{"formula": "BeAg2TiSe4", "sg": "I-4, no. 82", "case": "under 2 GPa pressure", "xc": "PBEsol", "computed energy band gap [eV]": 0.95}
{"formula": "Br2ICl", "sg": "C2/m, no. 12", "xc": "DD-PBE0", "computed energy band gap [eV]": 1.78}
{"formula": "CaGaAlSe2S2", "sg": "P2_1, no. 4", "xc": "HSE06", "computed energy band gap [eV]": 2.35}
{"formula": "Hf2SnS2Se4", "sg": "P3m1, no. 156", "case": "+1% uniaxial deformation along [11-20]", "xc": "HSE06+D3(BJ)", "computed energy band gap [eV]": 0.96}
{"formula": "Be2CdZnS4", "sg": "P3m1, no. 156", "xc": "HSE06", "computed energy band gap [eV]": 2.99}
{"formula": "W2GaC", "sg": "R3m, no. 160", "case": "biaxial ε∥ = -1.2%, (0001) plane", "xc": "HSE06", "computed energy band gap [eV]": 0.00}
{"formula": "Nb2FePtSn2", "sg": "I-42d", "case": "+3% biaxial strain in the (100) plane, other dimensions held", "xc": "r2SCANh", "computed energy band gap [eV]": 1.14}
{"formula": "LiZrRhSn", "sg": "F-43m, no. 216", "case": "biaxial ε∥ = -1.5%, (001) plane", "xc": "MVS", "computed energy band gap [eV]": 1.41}
{"formula": "chalcopyrite CuGaSe2", "sg": "I-42d, no. 122", "xc": "HSE06", "computed energy band gap [eV]": 1.37, "observed": "band gap = 1.68 eV (bulk)"}
{"formula": "A15 Nb3Sb", "case": "biaxial ε∥ = +2.4%, (110) plane", "xc": "PBEsol", "computed energy band gap [eV]": 0.00, "observed": "unstrained Nb3Sb (Pm-3n): band gap = 0 eV (a metal, no gap)"}
{"formula": "Ag2CuAsTe4", "sg": "I-4, no. 82", "xc": "HISS", "remark": "doubtful", "computed energy band gap [eV]": 0.57}
{"formula": "ordered MgS0.25Se0.75", "sg": "Pm-3m, no. 221", "case": "under 6 GPa pressure", "xc": "PBEsol", "computed energy band gap [eV]": 2.01}
{"formula": "ScNaSe2", "sg": "R3m", "case": "on the lattice of ScAgSe2", "xc": "HSE06", "computed energy band gap [eV]": 2.50}
{"formula": "La3YS6", "sg": "P3m1, no. 156", "case": "(11-20) in-plane biaxial strain of -1.5%, no out-of-plane cell relaxation", "xc": "PBEsol", "computed energy band gap [eV]": 1.93}
{"formula": "Y2In2GaN5", "sg": "R-3m, no. 166", "xc": "HSE06", "computed energy band gap [eV]": 2.33}
{"formula": "TiPt2S2Se4", "sg": "C2/m, no. 12", "case": "with the lattice vectors of HfPt2S2Se4", "xc": "HSE06+D3(BJ)", "computed energy band gap [eV]": 0.73}
{"formula": "Cs2Cu2Cl2IBr", "sg": "Amm2, no. 38", "case": "+4.5% uniaxial deformation along [001]", "xc": "DD-RSH-CAM", "computed energy band gap [eV]": 5.17}
{"formula": "hexagonal diamond Sn", "sg": "P6_3/mmc, no. 194", "case": "(0001) in-plane biaxial strain of -1.5%, no out-of-plane cell relaxation", "xc": "HSE06", "computed energy band gap [eV]": 0.00, "observed": "unstrained Sn (α): band gap = 0.0 eV (0 K, direct)"}
{"formula": "CdSiN2", "sg": "R-3m", "case": "on the lattice of CdCN2", "xc": "HSE06", "computed energy band gap [eV]": 0.00}
{"formula": "ZnCdSn2P3As", "sg": "P1, no. 1", "case": "biaxial ε∥ = -1%, (001) plane", "xc": "DD-r2SCANH", "computed energy band gap [eV]": 1.19}
{"formula": "LaOI", "sg": "P4/nmm, no. 129", "xc": "HSE06+D3(BJ)", "computed energy band gap [eV]": 4.63, "observed": "band gap = 4.82 eV (powder, diffuse reflectance)"}
{"formula": "SnPt2Se6", "sg": "P-3m1", "case": "+1% biaxial strain in the (0001) plane", "xc": "r2SCAN+D3(BJ)+SOC", "computed energy band gap [eV]": 0.00}
{"formula": "VTe4", "sg": "P4/mcc, no. 124", "case": "with the lattice vectors of TaTe4", "xc": "optPBE-vdW", "computed energy band gap [eV]": 0.00}
{"formula": "SrMgAgAl2", "sg": "Imm2, no. 44", "case": "with the lattice vectors of SrMgInAl2", "xc": "LDA", "computed energy band gap [eV]": 0.00}